Simulation summary

| Formula | Symmetry | Case | experiment | Functional | Mean atomic volume [Å³/atom] |
|---|---|---|---|---|---|
| BaFe2O4 | Ama2 | - | BaFe2O4 (Cmc21): volume 15.47 Å³/atom (diffraction) | r2SCAN+U | 16 |
| Cs$_{2}$AuBr | P4/mmm | - | - | r2SCAN+rVV10 | 38 |
| Ra$_{4}$AcSbPo$_{4}$ | I4/m | - | - | r2SCAN+rVV10 | 47 |
| Rb$_{3}$Cu$_{4}$F$_{12}$ | I4mm | - | - | DFT-r2SCAN | 14 |
| ordered Ba<sub>0.5</sub>Sr<sub>0.5</sub>HfO<sub>3</sub> | I-42m, tetragonal | - | - | r2SCAN+rVV10 | 14 |
| CaSiF6 | R-3 | - | - | DFT-r2SCAN | 14 |
| K$_{4}$Au$_{5}$Sn | Cm | no spin | - | DFT-r2SCAN | 29 |
| barium azide | I422 | - | - | DFT-r2SCAN | 17 |
| titanium diboride | I4$_{1}$/amd | - | TiB2 (P6/mmm): volume 8.55 Å³/atom (diffraction) | DFT-r2SCAN | 8 |
| NaAsSeS | Cc | - | - | DFT-r2SCAN | 25 |
| WCl4 | C2/m | - | - | DFT-r2SCAN | 25 |
| lutetium pyrogermanate | C2/m | - | Lu2Ge2O7 (P41212): volume 12.43 Å³/atom (diffraction) | DFT-PBEsol | 14 |
| K$_{5}$Ag$_{3}$F$_{12}$ | C2/m | - | - | DFT-r2SCAN | 17 |
| RbCoF$_{4}$ | P4/mmm | - | - | r2SCAN+U | 16 |
| Cs2PbHgF6 | Fm-3m | - | - | r2SCANh | 21 |
| Zr$_{5}$GaSb$_{2}$ | I4/mcm | - | - | DFT-PBE | 21 |
| bismuth orthosilicate | I$\bar{4}$3m | - | Bi4Si3O12 (I-43d): volume 14.32 Å³/atom (diffraction) | DFT-r2SCAN | 13 |
| Hf4Ir7Si6 | Im-3m | no spin | - | DFT-PBE | 15 |
| KLa$_{2}$FeO$_{4}$ | P$\bar{3}$m1 | - | - | DFT-r2SCAN | 18 |
| CaEuZr$_{2}$O$_{6}$ | Pmn2$_{1}$ | - | - | DFT-r2SCAN | 13 |
| TmNiBeB | P2$_{1}$2$_{1}$2$_{1}$ | - | - | DFT-PBE | 12 |
| LaCu$_{4}$Si$_{2}$ | Cmmm | - | - | DFT-r2SCAN | 16 |
| Rb$_{3}$Mo$_{7}$S$_{14}$F$_{3}$ | C2/m | - | - | r2SCAN+rVV10 | 21 |
| NiCoMn$_{2}$Te$_{4}$ | P1 | - | - | DFT-r2SCAN | 28 |